- trivanadium heptoxide in C2/c: r²SCAN+U (remark: the magnetic order is undecided) net magnetization 0.10 Bohr magnetons per atom
- Pr2TiO5 in Pnma: Boltzmann equation in r²SCAN Wigner coherence term as a fraction of the total lattice thermal conductivity at 300 K (r2SCAN, Boltzmann transport) 10.93 %, mean ratio of phonon line width to phonon frequency at 300 K (DFT-BTE, r2SCAN) 2.76 %
- V3Al2O in P4132, temperature: 300: GGA-PBEsol relative contribution of four-phonon processes to the scattering of heat-carrying modes at 300 K, from the Boltzmann transport equation with the PBEsol functional 18.0 %, thermal-conductivity-weighted median phonon mean free path Λ50 at 300 K (Boltzmann transport, PBEsol) 12.8 nm
- ordered Mg0.25Cd0.75S in P-43m: G0W0 from r²SCAN offset of the lowest direct bandgap above the fundamental bandgap in one-shot GW before excitonic corrections 0.00 eV
- Y4N3 in R-3m: r2SCAN meta-GGA r2SCAN square-wire resistivity ρ (w = 8 nm, T = 300 K, any SOC correction included) 42.5 μΩ cm, electron transport relaxation time τtr at 300 K (Drude model, r2SCAN, incl. any SOC correction) 20.4 fs, Ziman resistivity ρe-ph at T = 77 K (r²SCAN plus SOC correction, if any) 2.26 μΩ cm, r2SCAN plasma energy including any spin-orbit correction 2.84 eV, phonon-limited TCR at 300 K (r2SCAN, including any SOC correction) 0.437 % per K, ratio of the largest to the smallest principal resistivity 6.03
- Ba9Ge4O in I4/m: HSE06 hybrid DFT theoretical bandgap energy 0.43 eV
- InGeSe in R-3m: HSE06 hybrid DFT minimum direct CB1–CB2 splitting near the CBM (HSE06, up to 5 eV) 0.86 eV
- CrVO4-type iron vanadate: r²SCAN+U compression modulus 101 GPa [measured: FeVO4 (P2/c): bulk modulus 174 GPa (high-pressure powder XRD)]
- MgFeC2 in Amm2: r2SCAN meta-GGA crystal density 4.09 g/cm3, energy above the convex hull of competing phases 250 meV per atom, cohesive energy 5.15 eV atom⁻¹
- NiZnAl4 in I41/amd: r2SCAN meta-GGA compression modulus 102 GPa
- CdAlBiTe in R3m: AMSET (r²SCAN's bands fitted to HSE06's, with spin-orbit coupling) μn at 300 K from AMSET 25151 cm2/V·s, electron mobility μe at 300 K along the second-highest-mobility axis (AMSET) 32523 cm2/V·s, intrinsic electron–polar-phonon scattering rate at 300 K 2.4 per ps, relative contribution of polar optical phonons to electron scattering in the pure crystal at 300 K 94 %
- ordered AlSb0.5P0.5 in I-42d: r2SCAN meta-GGA ε_elec from r2SCAN 9.06
- Ca2AuN in Cmcm: r2SCAN meta-GGA ΔEf -0.93 eV atom⁻¹
- AuIrSe4 in P2/m: r2SCAN meta-GGA volume per atom 22.1 Å³ per atom
- NaGdPd2F8 in I422: r2SCAN meta-GGA crystal density 5.60 g/cm3, energy above the convex hull of competing phases 27 meV per atom, cohesive energy 4.35 eV atom⁻¹
- calcium ferrite-type strontium indate, start: HSE06: G0W0 from HSE06 (with r²SCAN's spin-orbit coupling added) min. Eg^dir (G0W0+SOC, HSE06 start) 4.39 eV, minimum direct gap minus fundamental gap (G0W0 on HSE06, with spin-orbit coupling) 0.05 eV
- Cu2Al2Se3S in C2: r2SCAN meta-GGA net magnetization 0.00 Bohr magnetons per atom
- ZnNiGe2O6 in R3: r²SCAN+U volume per atom 9.8 Å³ per atom
- Nb3Mo5 in Im-3m: r2SCAN meta-GGA net magnetization 0.00 Bohr magnetons per atom
- YNb2O6 in C2/m: r²SCAN+rVV10 ΔEf -3.18 eV atom⁻¹
- LaPdCd in P-62m: r2SCAN meta-GGA ΔEf -0.73 eV atom⁻¹
- Ba3LaO4 in R-3m: r²SCAN+rVV10 compression modulus 91 GPa
- KGeIO6 in P312: HSE06 hybrid DFT theoretical minimum direct band gap 4.90 eV, crystal density 4.18 g/cm3, energy above the convex hull of competing phases 7 meV per atom
- BaAu2SiSe4 in I222: HSE06 with spin-orbit coupling where it matters, over all directions effective mass of electrons 0.28 m_e